Computed values

Tersoff (force field) gives GeSi3 (R3m, rhombohedral) (-1.2% biaxial strain in the (0001) plane) (remark: without LO-TO splitting) a top zone-centre optical mode of 533 cm^-1. As measured, Si0.75Ge0.25 (diamond-type random alloy, Fd-3m) has a highest zone-centre phonon of 502 cm⁻¹ (film, 300 K, Raman scattering).
GGA-PBEsol predicts that GaB5As6 (Pmm2) (remark: doubtful: the gap is so narrow that the bands may be inverted) has a m_e* of 0.28 mₑ.
PET-MAD-S 1.6 (machine-learned potential) gives Tl2CS (R-3m, rhombohedral) a V/N of 19.3 A^3/atom.
GGA-PBE gives magnesium germanium nitride (MgGeN2) (P3m1, trigonal) (+1.6% uniaxial strain along [0001], other dimensions held) an energy difference ΔE with respect to the unstrained lattice of 2.211 meV/atom and a uniaxial stress (tension positive) of 4.060 GPa.
r²SCAN gives bcc indium (remark: doubtful) an average band velocity magnitude at E_F of 15.04 10⁵ m/s.
GGA-PBE predicts that Ti4Si3Ge (P2/m) (+1.5% uniaxial strain along [100]) has a distance from silicon to the furthest atom in its first coordination sphere of 3.084 Å and an average transverse strain of -0.370 %.
GGA-PBEsol predicts that α-lithium oxide (+3.6% biaxial strain in the (001) plane, other dimensions held) has a softest optical mode frequency at q = 0 (negative if unstable) of 386.7 cm^-1, a one-third of the trace of the high-frequency dielectric tensor of 2.957, a zero-frequency electronic refractive index (directional average) of 1.720 and a linear birefringence (e-ray index minus o-ray index) of 0.006. In experiments on unstrained Li2O (Fm-3m), the electronic permittivity is 2.68 (infrared reflectivity). In experiments on unstrained Li2O (antifluorite (C1), Fm-3m), the refractive index is 1.644 (at 589 nm).
GGA-PBEsol gives cubic PbTiO3 (Pm-3m) (remark: without LO-TO splitting) a top zone-centre optical mode of 487 cm^-1. Experiment gives PbTiO3 (tetragonal, P4mm) a highest zone-centre phonon of 794 cm⁻¹ (single crystal, A1(LO3) mode, Raman).
r²SCAN predicts that B1 lead selenide (remark: without LO-TO splitting) has a top zone-centre optical mode of 32 cm^-1. In the lab, it shows a zone-centre TO phonon of 44 cm⁻¹ (NaCl type, 77 K).
GGA-PBE predicts that Hf2CuAl (P3m1, trigonal) has an average DOS within approximately ±0.2 eV of the Fermi level of 0.640 states/eV per atom, an average band velocity magnitude at E_F of 3.235 10⁵ m/s, a ħω_p (directional average) of 3.425 eV, a basal-plane Drude plasma energy ħω_p of 3.785 eV, a Drude ħω_p (c-axis component) of 2.554 eV and a directionally averaged resistivity–mean free path product of 15.99 10⁻¹⁶ Ω m².
r²SCAN gives Rb5AgTe3 (P-62m, hexagonal) (at 4 GPa) a lattice parameter a of 9.251 Å, a cell length c of 4.481 Å, a density ρ of 4.590 g/cm³, a mean nearest-neighbour (NN) spacing of 3.139 Å, a minimum first-shell coordination distance d_min of Te of 2.742 Å and a distance from tellurium to the furthest atom in its first coordination sphere of 2.742 Å.
optB88-vdW gives Ag2FBr (Amm2, orthorhombic) (remark: doubtful: the cell's symmetry or starting geometry may have kept it from a lower structure) an average DOS within approximately ±0.2 eV of the Fermi level of 0.085 states/eV per atom.
PET-MAD-S 1.6 (machine-learned potential) predicts that cubic calcium titanate (at 1.5 GPa) has a V/N of 11.3 A^3/atom. When CaTiO3 (Pnma) at ambient pressure is measured, the volume is 11.18 Å³/atom (diffraction).
SevenNet-l3i5 (machine-learned potential) predicts that InAlMgO4 (R3m, rhombohedral) has a V/N of 11.5 A^3/atom.
r²SCAN predicts that Hf2NbTi2C5 (R3m, rhombohedral) (-1.5% biaxial strain in the (0001) plane) has a V/N of 11.1 A^3/atom.
WC predicts that Sr2TiNbO6 (P4/mmm, tetragonal) (-0.8% biaxial strain in the (110) plane) has an average DOS within approximately ±0.2 eV of the Fermi level of 0.205 states/eV per atom, an energy difference ΔE with respect to the unstrained lattice of 2.201 meV/atom and an average of the two in-plane principal stresses (tension taken as positive) of -3.561 GPa.
PET-MAD-S 1.6 (machine-learned potential) gives ZnSiN2 (R3m) (remark: without LO-TO splitting) a top zone-centre optical mode of 1013 cm^-1.
GGA-PBE gives thallium bismuth sulfide (TlBiS2) (R-3m, rhombohedral) (+0.75% biaxial strain in the (0001) plane) a V/N of 28.1 A^3/atom. Experimentally, unstrained TlBiS2 (R-3m) has a volume of 26.59 Å³/atom (295 K, diffraction).
GGA-PBE predicts that W6Mo (Fmmm) (+2% biaxial strain in the (010) plane) has an average DOS within approximately ±0.2 eV of the Fermi level of 0.508 states/eV per atom, an energy difference ΔE with respect to the unstrained lattice of 19.67 meV/atom and an average of the two in-plane principal stresses (tension taken as positive) of 9.432 GPa.
GGA-PBEsol gives FeNi7 (Cmmm, orthorhombic) (-1.2% uniaxial strain along [001]) a net magnetization of 0.86 μB/atom.
GGA-PBE predicts that V6GaSi (Pm-3, cubic) (-4.5% biaxial strain in the (001) plane) has an average DOS within approximately ±0.2 eV of the Fermi level of 1.125 states/eV per atom.
GFN1-xTB (tight binding) predicts that SnSi5C6 (C2, monoclinic) (+0.8% biaxial strain in the (100) plane) (remark: doubtful) has a m_e* of 0.44 mₑ.
GGA-PBE predicts that HfTiN2 (P4/mmm, tetragonal) (-0.8% uniaxial strain along [110]) has a softest optical mode frequency at q = 0 (negative if unstable) of 201.2 cm^-1.
GGA-PBEsol gives TaPt3 (Pmmn) (-3% biaxial strain in the (001) plane) an average DOS within approximately ±0.2 eV of the Fermi level of 0.563 states/eV per atom, an energy difference ΔE with respect to the unstrained lattice of 46.07 meV/atom and an average of the two in-plane principal stresses (tension taken as positive) of -16.46 GPa.
LDA gives B2 IrAl a V/N of 13.2 A^3/atom.
PET-OMat-S (machine-learned potential) predicts that YbScSb4 (Amm2, orthorhombic) has a ΔH_f of -0.54 eV per atom.
HSEsol predicts that K2NaAlAs2 (Ibam, orthorhombic) has a calculated min. direct gap of 1.848 eV.
optB88-vdW predicts that Li4AgBr5 (I4/mmm, tetragonal) (at 2 GPa) has a calculated E_gap of 1.88 eV.
LDA predicts that GeSe (P63mc) has a calculated min. direct gap of 0.823 eV. In experiments on GeSe (Pnma), the smallest direct gap is 1.15 eV (single crystal, room-temperature absorption).
MACE-MPA-0+D3(BJ) (machine-learned potential) predicts that Mg4HfSnO8 (P2/m, monoclinic) has a ΔH_f of -2.85 eV per atom.
GGA-PBEsol predicts that WCoGe2Si2 (P4/mmm, tetragonal) has a density ρ of 9.188 g/cm³, a mean nearest-neighbour (NN) spacing of 2.506 Å, a lattice parameter a of 3.233 Å, a cell length c of 7.682 Å and a mean Co-site bond distance (CN = 10) of 2.572 Å.
GGA-PBE predicts that InAuSb2 (P-4m2) has an average DOS within approximately ±0.2 eV of the Fermi level of 0.530 states/eV per atom, an average band velocity magnitude at E_F of 6.356 10⁵ m/s, a Hill shear modulus of 6.60 GPa, a Hill Young's modulus E_H of 18.87 GPa, an elastic stiffness c11 of 61.36 GPa and an elastic stiffness c12 of 30.70 GPa.